DFT results

rock-salt cadmium monoxide, biaxial ε∥ = -1.5%, (110) plane | r²SCAN | volume 13 Å³ per atom [experiment: unstrained CdO (Fm-3m): volume = 12.94 Å³/atom (diffraction)]
NiSn2 (space group I4/mcm) | HSE06 (remark: doubtful: it includes the strain energy of another functional's geometry) | formation energy -0.1 eV per atom
CdMgO5Zn3 (space group R3m) | BEEF-vdW | theoretical smallest direct gap 0.633 eV
Cs2Na2Mg4SbAs3 (space group I4mm) | optPBE-vdW | mean electron effective mass 0.13 electron masses
WAl5 (space group R32), +3.6% uniaxial strain along [1-100], other dimensions held | PET-MAD-S 1.6 (machine-learned potential) (remark: without LO-TO splitting) | highest zone-center phonon frequency 378 cm⁻¹
Al2BrIS2 (space group Cm), shear strain of +3.6% between the [010] and [100] directions | rVV10 | energy relative to the unstrained cell 0.976 meV/atom | shear stress 0.310 GPa
AlCu2Ir (space group F-43m) | HSE06 | volume 13 Å³ per atom
Cs2I4Se (space group I4/mmm), biaxial ε∥ = -1.2%, (001) plane | GGA-PBEsol | lowest optical phonon at the zone centre (negative if imaginary) 13.55 cm⁻¹ | mean electronic relative permittivity 4.192 | long-wavelength refractive index (mean over directions) 2.047
Hf3NiIr2Cu3Al3 (space group Imm2) | HSE06 | volume 15 Å³ per atom
IrPS (space group P213), +2.4% uniaxial strain along [001] | LDA | theoretical smallest direct gap 2.203 eV
PdRu3Y4 (space group P4/mmm) | GGA-PBEsol | formation energy -0.4 eV per atom
Al3Co2Ir (space group P4/mmm) | GGA-PBEsol (remark: without LO-TO splitting) | highest zone-center phonon frequency 422 cm⁻¹
chalcopyrite magnesium germanium diarsenide, under an applied pressure of 2 GPa | evGW0@r2SCAN | theoretical band gap 1.8 eV
AsBa2F2SbZn2 (space group P4mm), -1.5% axial strain along [100] at fixed cross-section | GAM (remark: doubtful: the k-mesh, or the interpolation on it, may be too coarse) | lowest optical phonon at the zone centre (negative if imaginary) -33.34 cm⁻¹
In4PSb3 (space group R3m) | HSE06 | formation energy -0.2 eV per atom
CoFeTa4 (space group I422) | SevenNet-0 (machine-learned potential) | bulk modulus 228 GPa
MgGa3O (space group Pm-3m) | GGA-PBEsol | theoretical band gap 0.0 eV
As2In5PSb2 (space group R3m) | GGA-PBEsol | elastic Debye temperature 220.7 K
IrAlF6 (space group R-3) | SCAN+rVV10 (remark: doubtful) | hole mass (harmonic mean over directions) 8.010 m_e
LaAu2Zn2 (space group I4/mmm) | HISS+SOC (remark: without LO-TO splitting) | highest zone-center phonon frequency 160 cm⁻¹
BaZrN2 (space group I-42d) | GGA-PBEsol | volume 19 Å³ per atom
CdCu2SeSnTe3 (space group Cm) | MACE-MPA-0 (machine-learned potential) | shear modulus (Hill average) 15.49 GPa | Young's modulus (Hill average) 41.49 GPa | Poisson's ratio (Hill average) 0.339 | longitudinal speed of sound in a polycrystal 3.333 km/s | transverse speed of sound in a polycrystal 1.645 km/s | elastic Debye temperature 177.5 K
rutile GeO2 (space group P42/mnm), +2% uniaxial strain along [110], other dimensions held | r2SCAN+D3(BJ) | theoretical smallest direct gap 2.387 eV [experiment: unstrained GeO2 (rutile, P42/mnm): band gap = 4.6 eV]
CsGaSbH (space group P3m1) | HSE06 | theoretical smallest direct gap 1.247 eV
Hf2NbSb (space group P4/mmm) | rVV10 | formation energy -0.3 eV per atom
VW2Mo5 (space group I4/mmm) | PET-OMat-S (machine-learned potential) | elastic constant C44 98.15 GPa | Poisson's ratio (Hill average) 0.304 | longitudinal speed of sound in a polycrystal 5.832 km/s | transverse speed of sound in a polycrystal 3.093 km/s | elastic Debye temperature 412.1 K
Al3GaIn4Sb8 (space group P-4m2) | M08-HX | theoretical band gap 3.2 eV
Cu2InGaTe2Se2 (space group Fmm2) | SevenNet-l3i5 (machine-learned potential) | volume 27 Å³ per atom
L12 CuPt3 | HSE06 | highest zone-centre vibration of the computed cell 221.2 cm⁻¹
InAlO2 (space group Pna21) | M06-SX | theoretical smallest direct gap 2.833 eV
NbNi2Si3 (space group P-4m2) | LDA (remark: doubtful: it includes the strain energy of another functional's geometry) | formation energy -0.4 eV per atom
Co7Ge (space group Fm-3m) | r²SCAN | density 9.012 g/cm³ | mean distance to the nearest neighbour 2.509 Å | lattice constant a 7.098 Å | mean distance from the Co site to its 12 nearest neighbours 2.509 Å